Calculated properties

Compound & Symmetry & System & Functional & Remark & Magnetization M [Bohr magnetons per atom] & expt. \\
\hline
cubic TiTa$_2$ & Fd-3m & with the lattice vectors of HfTa$_2$ & r2SCAN & - & 0.5 & - \\
Fe3Co3Pd2Ni4 & Cm & +3.6% uniaxial strain along [100] & PW91 & - & 1.4 & - \\
monoclinic CuFe$_{11}$O$_{17}$ & Cm & - & r2SCAN & - & 0.5 & - \\
Sn2RuTaO6 & Fm-3m & - & r2SCAN & - & 0.1 & - \\
orthorhombic W$_2$TiVO$_8$ & Immm & under biaxial strain of -1.2% in the (001) plane & r2SCAN & not the ground state & 0.2 & - \\
CsBa2V3O10 & P4/mmm & - & r2SCAN & - & 0.0 & - \\
tetragonal V$_2$MoO$_6$ & P4$_2$/mnm & - & PBEsol & - & 0.0 & - \\
orthorhombic MnZnO$_2$ & Pmc2$_1$ & under biaxial strain of -3% in the (001) plane & optB88-vdW & - & 1.2 & - \\
tetragonal CoTiF$_6$ & P4/mmm & ordered P4/mmm structure with 67% unlike-atom pairs & PBEsol & - & 0.4 & - \\
MnFe2CoNi8 & Pmm2 & -2.4% uniaxial strain along [010] & RPBE & - & 1.3 & - \\
AgMnMoO4 & Imma & - & r2SCAN & - & 0.9 & - \\
Ag3Ni3CrO8 & R-3m & - & r2SCAN & - & 0.3 & - \\
tetragonal La$_2$VAlO$_6$ & P4/mmm & - & PBEsol & - & 0.2 & - \\
rhombohedral CaMn$_4$O$_8$ & R-3m & under biaxial strain of +0.5% in the (0001) plane & PW91 & - & 0.8 & - \\
tetragonal TiNbO$_4$ & I-4m2 & - & PBEsol & - & 0.1 & - \\
orthorhombic chromium sulfide bromide (CrSBr) & Pmmn & pressurized to 4 GPa & LDA & - & 1.0 & CrSBr (orthorhombic layered van der Waals, Pmmn) at ambient pressure: saturation moment per atom = 0.9167 μB (single crystal, in a saturating field, magnetization) \\
orthorhombic Cr$_2$WMoN$_4$ & Pmm2 & under biaxial strain of -0.75% in the (001) plane & r2SCAN & - & 0.5 & - \\
CoZnO3 & R-3 & -0.5% uniaxial strain along [0001] & PW91 & - & 0.2 & - \\
PdFe2Co & P-6m2 & on the lattice of MnFe2Co & PBE & doubtful & 1.4 & - \\
orthorhombic AgCuFeO$_2$ & Pnma & - & PBE+U & - & 0.0 & - \\
trigonal Co$_2$NiCu$_2$ & P3m1 & under uniaxial strain of +1.5% in the [0001] direction & PBEsol & doubtful & 0.8 & - \\
tetragonal Mg$_7$V & I4/mmm & (110) in-plane biaxial strain of +2.4%, no out-of-plane cell relaxation & PBE & - & 0.0 & - \\
rhombohedral IrCo$_3$ & R-3m & - & PBE & - & 1.3 & - \\
triclinic H$_{12}$CuSnN$_2$O$_6$ & P-1 & under biaxial strain of -3% in the (100) plane & r²SCAN+D3(BJ) & - & 0.0 & - \\